First-principles data

At the PBEsol level, molybdenum borocarbide in Cmcm shows an elastic tensor component C33 of 595 GPa, an elastic tensor component C44 of 183 GPa and an elastic tensor component C66 of 188 GPa.
According to LDA, Sr(NO3)2 in Pa-3 has an elastic tensor component C33 of 59.5 GPa, an elastic tensor component C44 of 24.2 GPa and an elastic tensor component C66 of 24.2 GPa. When it is measured, the C44 is 14.6 GPa (single crystal, 293 K, ultrasonic).
At the BLYP level, Cs2AgBiBr6 in Fm-3m shows an elastic tensor component C33 of 21.9 GPa, an elastic tensor component C44 of 5.9 GPa and an elastic tensor component C66 of 5.9 GPa. Experimentally, it has a C44 of 8.56 GPa (single crystal, inelastic X-ray scattering).
At the r2SCAN+D3 level, monoclinic Cu2GeS3 in Cc shows an elastic tensor component C33 of 149 GPa, an elastic tensor component C44 of 30.9 GPa and an elastic tensor component C66 of 42.9 GPa.
According to r2SCAN, iridium triarsenide in Im-3 has an elastic tensor component C33 of 285 GPa, an elastic tensor component C44 of 91.9 GPa and an elastic tensor component C66 of 91.9 GPa.
According to r2SCAN+D3, orthorhombic perovskite sodium magnesium fluoride has an elastic tensor component C33 of 131 GPa, an elastic tensor component C44 of 42.4 GPa and an elastic tensor component C66 of 49.9 GPa.
According to PBE+D3, MgAgAs-type hafnium nickel tin has an elastic tensor component C33 of 258 GPa, an elastic tensor component C44 of 78.0 GPa and an elastic tensor component C66 of 78.0 GPa.
According to PBE+D3, Pd in Fm-3m has an elastic tensor component C33 of 233 GPa, an elastic tensor component C44 of 73.4 GPa and an elastic tensor component C66 of 73.4 GPa. Experimentally, it has a C44 of 72 GPa (cubic, single crystal, 298 K, adiabatic).
According to r2SCANh, zircon-type yttrium chromate(V) has an elastic tensor component C33 of 332 GPa, an elastic tensor component C44 of 53.0 GPa and an elastic tensor component C66 of 16.9 GPa.
At the PBE+D3 level, Fe3Al in Fm-3m shows an elastic tensor component C33 of 232 GPa, an elastic tensor component C44 of 156 GPa and an elastic tensor component C66 of 156 GPa. Experiment gives Fe3Al (Fm-3m) a C44 of 124.8 GPa (DO3).
According to r2SCANh, goslarite (ZnSO4·7H2O) has an elastic tensor component C33 of 36.0 GPa, an elastic tensor component C44 of 11.7 GPa and an elastic tensor component C66 of 19.1 GPa.
At the B3LYP level, 413 MAX phase AlTi4N3 shows an elastic tensor component C33 of 372 GPa, an elastic tensor component C44 of 157 GPa and an elastic tensor component C66 of 150 GPa.
At the BLYP level, A15 trichromium silicide shows an elastic tensor component C33 of 418 GPa, an elastic tensor component C44 of 119 GPa and an elastic tensor component C66 of 119 GPa. Experiment gives Cr3Si (Pm-3n) a C44 of 128.7 GPa (single crystal, ultrasonic wave speeds).
According to BLYP, α-terbium has an elastic tensor component C33 of 73.9 GPa, an elastic tensor component C44 of 19.3 GPa and an elastic tensor component C66 of 22.0 GPa. As measured, it has a C33 of 74.39 GPa (α, close-packed hexagonal, single crystal, 300 K) and a C44 of 21.8 GPa (hexagonal, single crystal, 298 K).
According to PBE0, aluminum nitride has an elastic tensor component C33 of 380 GPa, an elastic tensor component C44 of 123 GPa and an elastic tensor component C66 of 134 GPa. In experiments on it, the C33 is 395 GPa (wurtzite), the C44 is 118 GPa (hexagonal, single crystal, 298 K) and the C66 is 135 GPa (wurtzite, 300 K, obtained as (C11-C12)/2).
At the revPBE level, Cu6Sn5 in C2/c shows an elastic tensor component C33 of 116 GPa, an elastic tensor component C44 of 27.6 GPa and an elastic tensor component C66 of 32.3 GPa.
According to OFR2, wurtzite copper hydride has an elastic tensor component C33 of 169 GPa, an elastic tensor component C44 of 36.2 GPa and an elastic tensor component C66 of 34.9 GPa.
At the rVV10 level, rock-salt rubidium chloride in Fm-3m shows an elastic tensor component C33 of 47.8 GPa, an elastic tensor component C44 of 4.4 GPa and an elastic tensor component C66 of 4.4 GPa. In experiments on it, the C44 is 4.68 GPa (cubic, single crystal, 300 K).
At the PBE level, Ni in Fm-3m shows an elastic tensor component C33 of 280 GPa, an elastic tensor component C44 of 131 GPa and an elastic tensor component C66 of 131 GPa. Measurements on Ni (Fm-3m) find a C44 of 124.7 GPa (single crystal, 293 K, adiabatic).
At the SCAN level, gray antimony (Sb) shows an elastic tensor component C33 of 56.7 GPa, an elastic tensor component C44 of 39.7 GPa and an elastic tensor component C66 of 44.5 GPa. Experiment gives it a C33 of 42.7 GPa (trigonal, single crystal, 298 K, adiabatic), a C44 of 39.5 GPa (single crystal, 298 K) and a C66 of 34.2 GPa (single crystal, 298 K).
According to optB88-vdW, galena (PbS) in Fm-3m has an elastic tensor component C33 of 136 GPa, an elastic tensor component C44 of 19.2 GPa and an elastic tensor component C66 of 19.2 GPa. As measured, it has a C44 of 25 GPa (single crystal).
According to MS2, AlB2-type titanium diboride has an elastic tensor component C33 of 468 GPa, an elastic tensor component C44 of 277 GPa and an elastic tensor component C66 of 316 GPa. In the lab, it shows a C33 of 432 GPa (single crystal, dynamic resonance), a C44 of 250 GPa (single crystal) and a C66 of 299 GPa (single crystal, 300 K, rectangular parallelepiped resonance).
According to revPBE+D3, chalcopyrite zinc germanium phosphide has an elastic tensor component C33 of 131 GPa, an elastic tensor component C44 of 67.4 GPa and an elastic tensor component C66 of 66.5 GPa.
At the SCAN level, NaOsO3 in Pnma shows an elastic tensor component C33 of 276 GPa, an elastic tensor component C44 of 74.1 GPa and an elastic tensor component C66 of 81.6 GPa.
At the HSE06 level, Ca2Fe2O5 in Pnma shows an elastic tensor component C33 of 229 GPa, an elastic tensor component C44 of 71.7 GPa and an elastic tensor component C66 of 68.2 GPa.
At the PBE0 level, CsCl-type cesium bromide in Pm-3m shows an elastic tensor component C33 of 28.5 GPa, an elastic tensor component C44 of 5.7 GPa and an elastic tensor component C66 of 5.7 GPa. As measured, it has a C44 of 7.6 GPa (single crystal, 298 K, adiabatic).
At the LAK level, scheelite hafnium germanate shows an elastic tensor component C33 of 327 GPa, an elastic tensor component C44 of 78.3 GPa and an elastic tensor component C66 of 119 GPa.
At the BEEF-vdW level, MgCu2-type CaAl2 shows an elastic tensor component C33 of 115 GPa, an elastic tensor component C44 of 41.8 GPa and an elastic tensor component C66 of 41.8 GPa.
At the PBE level, C15 ZrMo2 in Fd-3m shows an elastic tensor component C33 of 255 GPa, an elastic tensor component C44 of 63.9 GPa and an elastic tensor component C66 of 63.9 GPa.
According to PBE0, pyrite FeS2 in Pa-3 has an elastic tensor component C33 of 367 GPa, an elastic tensor component C44 of 120 GPa and an elastic tensor component C66 of 120 GPa. As measured, it has a C44 of 105.5 GPa (pyrite, single crystal, 298 K).
At the r2SCAN+rVV10 level, YAB (YAl3(BO3)4) in R32 shows an elastic tensor component C33 of 278 GPa, an elastic tensor component C44 of 76.4 GPa and an elastic tensor component C66 of 103 GPa. As measured, it has a C33 of 270.9 GPa (295 K, ultrasonic pulse-echo) and a C44 of 74.9 GPa (295 K, ultrasonic pulse-echo).
According to r2SCAN, hcp cadmium in P63/mmc has an elastic tensor component C33 of 42.0 GPa, an elastic tensor component C44 of 16.1 GPa and an elastic tensor component C66 of 38.7 GPa. As measured, it has a C33 of 49.9 GPa (hcp (Mg type), single crystal), a C44 of 18.5 GPa (hexagonal, single crystal, 293 K, ultrasonic) and a C66 of 36.5 GPa (hexagonal, single crystal).